Ga4AlSb4As (I-4m2) by MACE-MPA-0 (machine-learned potential) -> average volume per atom 28.6 Å³ per atom
NaCl-type tin telluride by revPBE0 -> average volume per atom 32.4 Å³ per atom; vs measured: volume = 31.55 Å³/atom (diffraction)
ordered Ge0.5Si0.5C (#187), +0.5% uniaxial strain along [1-100] by rev-vdW-DF2 -> average volume per atom 15.1 Å³ per atom
Al3BP3Sb (P3m1), at 6 GPa by TM -> average volume per atom 18.5 Å³ per atom
lead tungstate (#63) by PET-MAD-S 1.6 (machine-learned potential) -> average volume per atom 13.9 Å³ per atom; vs measured: PbWO4 (I41/a): volume = 14.91 Å³/atom (diffraction)
Mg2HgSTe2 (#44) by r2SCAN meta-GGA -> average volume per atom 30.5 Å³ per atom
ordered In0.5Al0.5P0.5Sb0.5 (#6) by HSE06 hybrid DFT -> average volume per atom 27.2 Å³ per atom
InGaB2As3Sb (Cm) by MACE-MPA-0 (machine-learned potential) -> average volume per atom 20.6 Å³ per atom
MnPtCu2 (#139), +4.5% uniaxial strain along [110] by PET-OMat-S (machine-learned potential) -> average volume per atom 13.6 Å³ per atom
NaLi2BiBr6 (#148), +1.5% biaxial strain in the (0001) plane by DFT (PBEsol) -> average volume per atom 29.3 Å³ per atom
Sc2RuPd (#123) by HISS -> average volume per atom 17.0 Å³ per atom
AlIn3N2PAs (#1) by HSE06 hybrid DFT -> average volume per atom 18.9 Å³ per atom
gallium antimonate (#12) by SevenNet-l3i5 (machine-learned potential) -> average volume per atom 12.9 Å³ per atom
HfCuSn (P4/nmm) by r2SCAN meta-GGA -> average volume per atom 18.6 Å³ per atom
ordered In0.6Ga0.4As0.8Sb0.2 (#160), -1% biaxial strain in the (0001) plane by DFT (PBEsol) -> average volume per atom 26.8 Å³ per atom
CaVZnF6 (#149), +2.4% biaxial strain in the (0001) plane by MACE-MPA-0 (machine-learned potential) -> average volume per atom 14.0 Å³ per atom
1T-PdSe2 (P-3m1) by r2SCAN+D3(BJ) -> average volume per atom 19.7 Å³ per atom; vs measured: PdSe2 (Pbca): volume = 21.20 Å³/atom (diffraction)
Mg2LaYSc2Pt4 (#21) by PET-MAD-S 1.6 (machine-learned potential) -> average volume per atom 21.3 Å³ per atom
anatase HfO2 (I41/amd) by PET-OMAD-S+D3(BJ) (machine-learned potential) -> average volume per atom 13.6 Å³ per atom; vs measured: HfO2 (P21/c): volume = 11.53 Å³/atom (diffraction)
VCr3Se5S (#1) by DFT (PBEsol) -> average volume per atom 18.3 Å³ per atom
bismuth vanadate (#12) by DFT (PBEsol) -> average volume per atom 16.0 Å³ per atom; vs measured: BiVO4 (Pbcn): volume = 13.51 Å³/atom (diffraction)
Cu2ZnGeTe2S2 (#42) by r2SCAN meta-GGA -> average volume per atom 22.6 Å³ per atom
PbSi3CGe3 (Amm2) by DFT (PBEsol) -> average volume per atom 18.8 Å³ per atom
Sb2Se3 (P21/m) by r2SCAN+rVV10 (remark: doubtful: it relaxed to a cell whose proportions differ from the given one's by over 8%) -> average volume per atom 28.3 Å³ per atom; vs measured: Sb2Se3 (Pnma): volume = 27.09 Å³/atom (diffraction)